{"formula": "B2 TlCl", "xc": "CHGNet 0.3.0 (machine-learned potential)", "V/N [A^3/atom]": 29, "expt.": "volume = 29.68 Å³/atom (diffraction)"}
{"formula": "MoReS4", "case": "nanosheet, +2.4% equibiaxial in-plane strain", "xc": "DFT (r2SCAN)", "work function [eV]": 4.5}
{"formula": "SrCaTi2O6", "sg": "I4mm, No. 107", "xc": "DFT-PBEsol", "V/N [A^3/atom]": 12}
{"formula": "Li2TaNbSe6", "sg": "R3, No. 146", "xc": "SevenNet-0 (machine-learned potential)", "bulk elastic modulus [GPa]": 34}
{"formula": "Ba2AgSb", "sg": "Fm-3m, No. 225", "case": "(110) in-plane biaxial strain of +1%", "xc": "MACE-MPA-0 (machine-learned potential)", "remark": "without LO-TO splitting", "highest-frequency Γ mode without LO–TO splitting [cm-1]": 90}
{"formula": "ZrGeSi2O8", "sg": "P3m1, No. 156", "case": "lattice parameters set to TiGeSi2O8 values", "xc": "hybrid DFT (HSE06)", "computed minimum direct band gap [eV]": 5.968}
{"formula": "CdHgZnTe3", "sg": "Imm2", "case": "+1.5% biaxial strain in the (001) plane", "xc": "DFT-PBEsol", "remark": "doubtful: the gap is so narrow that the bands may be inverted", "harmonic average of the effective mass of holes over crystal directions [m0]": 0.074}
{"formula": "MoSSe", "case": "sheet, -1.5% biaxial strain in its plane", "xc": "HSE06@PBE", "ionization potential (IP) [eV]": 5.6}